First-principles data

Crystal & Symmetry & Case & Theory & Remark & Result & lab value \\
\hline
FeCo$_3$ & Pm-3m & - & r²SCAN & - & V/N 11.1 Å^3/atom & - \\
HfZrGe$_2$O$_8$ & Pmm2 & external pressure of 4 GPa & GLLB-SC & - & calculated lowest direct bandgap 2.845 eV & - \\
Ni3Ag3Sn2 & Pm & +1.6% uniaxial strain along [100], other dimensions held & GGA-PBEsol & - & D(E) averaged from about 0.2 eV below to about 0.2 eV above E$_F$ 0.483 states/eV per atom; E(ε) − E(0) 1.544 meV/atom; applied uniaxial stress (σ > 0 for tension) 2.122 GPa & - \\
Ti$_2$Ru$_3$RhAl$_2$ & P4/mmm & biaxial ε$_∥$ = +2%, (001) plane & r²SCAN & - & (001) out-of-plane strain -1.168 % & - \\
MnZnO$_3$ & R32 & biaxial ε$_∥$ = +1.5%, (0001) plane & LDA & - & maximum local spin moment 2.496 μB & - \\
TeSe$_{11}$ & C2 & biaxial ε$_∥$ = +1.2%, (001) plane & HSE06@PBE & - & calculated VBM–CBM gap 0.98 eV & - \\
In2GaAl4Sb7 & Imm2 & - & PET-OMAD-S (machine-learned potential) & - & formation energy per atom -0.10 eV/atom & - \\
BiGe2SbS5 & - & sheet & GGA-PBE & - & calculated VBM–CBM gap 0.70 eV & - \\
Cs$_2$LiLaI$_6$ & Fm-3m & - & BLYP & doubtful & m$_h$* (harmonic average over directions) 1.204 mₑ & - \\
PdSi & Fm-3m & - & PET-OMAD-S (machine-learned potential) & - & V/N 15.4 Å^3/atom & PdSi (Pnma): volume = 14.65 Å³/atom (diffraction) \\
ordered Ge$_{0.75}$Si$_{0.25}$ & P-6m2 & uniaxial strain ∥ [0001]: -2% & LDA & - & calculated VBM–CBM gap 0.24 eV & - \\
IrCo$_2$PtSi$_4$ & Pm & in the IrCo$_2$NiSi$_4$ lattice & GGA-PBE & - & D(E) averaged from about 0.2 eV below to about 0.2 eV above E$_F$ 0.324 states/eV per atom & - \\
YSc$_2$InN$_4$ & I-4m2 & - & GGA-PBEsol & - & m$_h$* (harmonic average over directions) 0.399 mₑ; G$_H$ 125.8 GPa; aggregate Young's modulus Y (VRH) 308.6 GPa; second-order elastic constant C$_{11}$ 337.7 GPa; second-order elastic constant C$_{12}$ 109.8 GPa & - \\
monoclinic ZrO$_2$ & - & biaxial ε$_∥$ = +0.75%, (001) plane & GGA-PBE & - & E(ε) − E(0) 1.391 meV/atom; average in-plane stress (tensile positive) 2.684 GPa & - \\
TiTaO$_4$ & I-4m2 & uniaxial strain ∥ [100]: +3% & GGA-PBE & - & V/N 12.5 Å^3/atom & - \\
TiMoCo$_4$ & F-43m & uniaxial strain ∥ [111]: +1.5% & MACE-MPA-0 (machine-learned potential) & - & E(ε) − E(0) 1.438 meV/atom; applied uniaxial stress (σ > 0 for tension) 2.462 GPa & - \\